Computed values

r²SCAN+D3 predicts that LaCe$_3$O$_4$Cl$_4$ [P4mm] has a volume of 19.0 A^3/atom.

r²SCAN0 predicts that RbYCl$_4$ [P$\bar{1}$] has a formation enthalpy of -2.58 eV/atom.

DFT-PBE gives FeNi$_3$ [P6$_3$/mmc] a total magnetic moment per atom of 1.19 μ_B/atom. Experimentally, FeNi3 (Pm-3m) has a saturation moment per atom of 1.183 μB (magnetic induction).

DFT-PBE predicts that Zr2Nb3GaSn3 [P63/mcm] has a volume of 19.9 A^3/atom.

DFT-r2SCAN gives NaSb$_3$O$_8$ [P2] a calculated band gap of 1.94 eV.

r²SCAN+U gives CoVO4 [I4/mmm] a density ρ of 4.45 g/cm³, an energy relative to competing phases of 211 meV/atom and a total density of states (TDOS) at E$_F$ of 0.13 per eV per atom.

r²SCAN+rVV10 gives Sc(OH)$_2$Br [P2$_1$/m] a volume of 13.7 A^3/atom.

DFT-r2SCAN predicts that Li3Pt2Cu3Au4 [P4/mmm] has a compression modulus of 127 GPa.

r²SCAN+rVV10 predicts that CaMn$_2$Bi$_2$ [P$\bar{3}$m1] has a density ρ of 6.82 g/cm³, an energy relative to competing phases of 8 meV/atom and a crystal binding energy relative to isolated atoms of 3.25 eV/atom.

r²SCAN+rVV10 predicts that RbCoO$_2$ [I$\bar{4}$2d] has a formation enthalpy of -1.47 eV/atom.

DFT-r2SCAN gives Sc$_3$RhC$_4$ [C2/m] a formation enthalpy of -0.62 eV/atom.

r²SCAN+rVV10 predicts that TiF$_4$ [I4/mmm] has a volume of 11.8 A^3/atom.

DFT-r2SCAN gives Sr$_3$YCo$_2$O$_8$ [Amm2] a density ρ of 5.67 g/cm³ and a crystal binding energy relative to isolated atoms of 5.47 eV/atom.

DFT-r2SCAN predicts that Ca$_3$Mn$_3$Sn$_2$Ge [P$\bar{6}$2m] has a density ρ of 4.68 g/cm³, a crystal binding energy relative to isolated atoms of 3.40 eV/atom and a total density of states (TDOS) at E$_F$ of 0.115 per eV per atom.

r²SCAN+U gives Mn$_7$O$_{12}$ [C2/m] a highest magnetic moment on any atom of 4.00 μ_B, a saturation magnetization of 0.00 T and a min(E$_{non}$-FM) − E$_{FM}$ of -15 meV per magnetic atom.

r²SCAN+rVV10 predicts that Hg$_2$WO$_4$ [C2/c] has a formation enthalpy of -1.51 eV/atom. Experiment gives Hg2WO4 (phase not stated) a formation enthalpy of -958 kJ/mol, or -1.42 eV/atom (298 K).

PBE+U predicts that CrVF$_5$ [C2/c] has a calculated band gap of 1.92 eV.

DFT-HSE06 gives ordered BaMg$_{1.5}$Cd$_{0.5}$As$_2$ [C222] a calculated minimum vertical gap between the valence and conduction bands of 1.36 eV.

DFT-r2SCAN gives the (100) surface of NbRh3B [Pm-3m] (another cut) (remark: perhaps lowered by a distortion) a surface energy per unit area of 1.28 J/m².

DFT-r2SCAN predicts that EuNbO$_2$N [P4/mmm] has a formation enthalpy of -2.48 eV/atom.

DFT-r2SCAN predicts that Re$_2$Co$_3$Be [P6$_3$/mmc] (no spin) has a compression modulus of 324 GPa.

HSEsol gives Ba$_5$Al$_{16}$S$_{29}$ [P1] a formation enthalpy of -1.48 eV/atom.

r²SCAN+U gives Ba$_3$Y$_2$Fe$_3$O$_{12}$ [P1] a formation enthalpy of -2.58 eV/atom.

DFT-HSE06 gives Li$_3$NbO$_4$ [Pmn2$_1$] a formation enthalpy of -2.50 eV/atom.